DFT results

## hexagonal nickel selenide (P63/mmc), (0001) plane strained biaxially by -2%
PET-OMat-S (machine-learned potential) results
average volume per atom: 15.1 Å3/atom
experiment: unstrained NiSe (P63/mmc): volume 15.55 Å³/atom (diffraction)

## orthorhombic PbGe3O8 (Immm)
SevenNet-0 (machine-learned potential) results
ΔE_f: -1.37 eV/atom

## fluorite-type PtSn2
WC results
average volume per atom: 22.9 Å3/atom
experiment: volume 22.25 Å³/atom (diffraction)

## tetragonal Co2ZrSi2 (I4/mmm)
PBE results
density of electronic states g(E) within roughly 0.2 eV on either side of the Fermi level: 0.527 states/eV per atom